Within hybrid DFT (HSE06), monoclinic YSeO3F in P2_1/m, monoclinic (+1.5% uniaxial strain along [100]) is found to have a theoretical Eg (direct) of 5.608 eV.
tetragonal Ti2Ir in I4/mmm, tetragonal was studied in HISS+SOC, where its lowest optical phonon frequency at Γ (imaginary shown as negative) equals 187.6 cm-1.
tetragonal BeCuSn2As4 in I-42m, tetragonal was studied in hybrid DFT (HSE06), where its ΔHf equals -0.10 eV per atom.
trigonal Ga3Al3Sb5As in P3m1, trigonal was studied in PET-MAD-S 1.6 (machine-learned potential), where its GH equals 30.93 GPa, its Hill Young's modulus EH equals 77.82 GPa, its second-order elastic constant C11 equals 98.13 GPa, its second-order elastic constant C12 equals 36.46 GPa, its second-order elastic constant C13 equals 24.19 GPa and its second-order elastic constant C33 equals 116.7 GPa.
In the lab, Al2Se3 (Cc) shows a volume of 24.63 Å³/atom (diffraction). Within r2SCAN+rVV10, trigonal aluminium selenide in P3m1, trigonal is found to have a volume of 22.9 A^3/atom.
Within DFT (r2SCAN), hexagonal Mo4InB2P in P-6m2, hexagonal is found to have a theoretical density of 8.210 g/cm^3, a mean distance to the closest neighbouring atom of 2.309 angstrom, an a-axis lattice constant of 3.189 angstrom, a cell parameter along the c axis of 12.66 angstrom and an average distance from the Mo site to the atoms in its nearest-neighbour shell of 2.279 angstrom.
hexagonal YPd2Al in P6_3/mmc, hexagonal was studied in DFT (PBEsol), where its volume equals 18.3 A^3/atom.
cubic MgCu3B in Pm-3m, cubic (on the lattice of MgNi3B) was studied in DFT (LDA), where its DOS near EF (about ±0.2 eV) equals 0.296 states/eV per atom.
tetragonal ordered AlP0.4As0.2Sb0.4 in I-4m2, tetragonal was studied in AM05+SOC (remark: doubtful: it includes the strain energy of another functional's geometry), where its ΔHf equals -0.27 eV per atom.
Within PET-OMat-S (machine-learned potential), trigonal BaLaAu2As2 in P-3m1, trigonal (remark: without LO-TO splitting) is found to have a highest optical phonon frequency at Γ of 158 cm-1.
trigonal CsGaSbH in P3m1, trigonal was studied in DFT (PBEsol), where its volume equals 27.4 A^3/atom.
hexagonal V2GaC in P6_3/mmc, hexagonal (+3% biaxial strain in the (0001) plane) was studied in SevenNet-0 (machine-learned potential), where its E_strain equals 12.81 meV atom⁻¹ and its mean in-plane stress (negative in compression) equals 5.394 GPa.
Within revTPSS, monoclinic Y6SbAs3Se2 in C2, monoclinic (remark: doubtful: it includes the strain energy of another functional's geometry) is found to have a ΔHf of -1.73 eV per atom.
tetragonal CuGa3As2Se2 in P-4m2, tetragonal was studied in HLE17, where its hole effective mass (harmonic mean over directions) equals 0.157 mₑ.
Within r2SCAN+SOC, orthorhombic ScCoIr2B2 in Cccm, orthorhombic is found to have a volume of 12.0 A^3/atom.
rhombohedral BaPdZn2 in R-3m, rhombohedral (+2.4% biaxial strain in the (0001) plane) was studied in OFR2, where its DOS near EF (about ±0.2 eV) equals 0.556 states/eV per atom, its avg. Fermi velocity vF equals 5.184 10⁵ m/s, its E_strain equals 12.27 meV atom⁻¹ and its mean in-plane stress (negative in compression) equals 3.420 GPa.